Simulation summary

* PtCu3 (space group R-3m, No. 166): DFT-r2SCAN formation energy from the elements -0.1 eV per atom [observed: PtCu3 (Pm-3m): formation enthalpy = -43.2 kJ/mol]
* MnCoN2 (space group P-4m2), 2 + 2 superlattice: DFT-PBEsol formation energy from the elements -0.3 eV per atom
* ZnSiO3 (space group R3c, No. 161): RPA@r²SCAN formation energy from the elements -2.4 eV per atom [observed: ZnSiO3 (phase not stated): formation enthalpy = -1260 kJ/mol (298 K)]
* Cr3Fe3N2 (space group P312, No. 149), superlattice period 2 + 2: DFT-r2SCAN (remark: doubtful) formation energy from the elements 0.0 eV per atom
* Hf3Nb3Si2 (space group R-3, No. 148), superlattice period 2 + 2: MACE-MPA-0 (machine-learned potential) formation energy from the elements -0.4 eV per atom
* Rh5Pb (space group Cmmm, No. 65): BEEF-vdW (remark: doubtful: it includes the strain energy of another functional's geometry) formation energy from the elements 0.1 eV per atom
* RhAuCd4 (space group P4/mmm, No. 123): PET-MAD-S 1.6 (machine-learned potential) formation energy from the elements -0.1 eV per atom
* K2BiSbS2Te2 (space group P21/m), 2 + 2 superlattice: DFT-r2SCAN (remark: doubtful: it includes the strain energy of another functional's geometry) formation energy from the elements -0.7 eV per atom
* Mg4ZnSiAl4 (space group Pmma, No. 51), superlattice period 2 + 2: DFT-r2SCAN formation energy from the elements 0.1 eV per atom
* K2FeRuO6 (space group Fm-3m, No. 225), superlattice period 1 + 1: DFT-PBEsol (remark: doubtful) formation energy from the elements -1.3 eV per atom
* Mo2FeCoIr4 (space group Pmmm), 1 + 1 superlattice: DFT-HSE06 formation energy from the elements 0.1 eV per atom
* MoWCr2Ni2 (space group Imm2, No. 44), superlattice period 1 + 1: r²SCAN-L (remark: doubtful: it includes the strain energy of another functional's geometry) formation energy from the elements 0.1 eV per atom
* GeSSe (space group C2/m, No. 12): PET-OMat-S+D3(BJ) (machine-learned potential) formation energy from the elements -0.3 eV per atom
* Cs2CaMgSb2 (space group P-4m2, No. 115): DFT (LDA) (remark: doubtful: it includes the strain energy of another functional's geometry) formation energy from the elements -0.8 eV per atom
* Co2PtPdSi2 (space group P-4m2, No. 115): DFT-r2SCAN (remark: doubtful: it includes the strain energy of another functional's geometry) formation energy from the elements -0.4 eV per atom
* Pd2B (space group I4/mcm, No. 140): MACE-MPA-0 (machine-learned potential) formation energy from the elements -0.1 eV per atom
* Ti6NiPt (space group Pm-3), 1 + 1 superlattice: DFT-PBEsol formation energy from the elements -0.4 eV per atom
* Ta2Mo3W3 (space group Pmmm), 1 + 1 superlattice: DFT-r2SCAN formation energy from the elements -0.1 eV per atom
* AgInSeTe (space group R3m, No. 160): DFT-HSE06 (remark: doubtful: it includes the strain energy of another functional's geometry) formation energy from the elements -0.4 eV per atom
* CoZnGe (space group Amm2, No. 38): MACE-MPA-0 (machine-learned potential) formation energy from the elements -0.1 eV per atom
* Ca2MoSeO8 (space group I-4, No. 82), superlattice period 1 + 1: DFT-HSE06 formation energy from the elements -2.2 eV per atom
* Cr2Co2SiGe (space group P-3m1, No. 164), superlattice period 4 + 4: LAK (remark: doubtful: it includes the strain energy of another functional's geometry) formation energy from the elements 0.1 eV per atom
* NbRuCoAl (space group F-43m, No. 216): optB88-vdW (remark: doubtful: it includes the strain energy of another functional's geometry) formation energy from the elements -0.5 eV per atom
* TiPdGe (space group Pnma, No. 62): mBEEF (remark: doubtful: it includes the strain energy of another functional's geometry) formation energy from the elements -0.8 eV per atom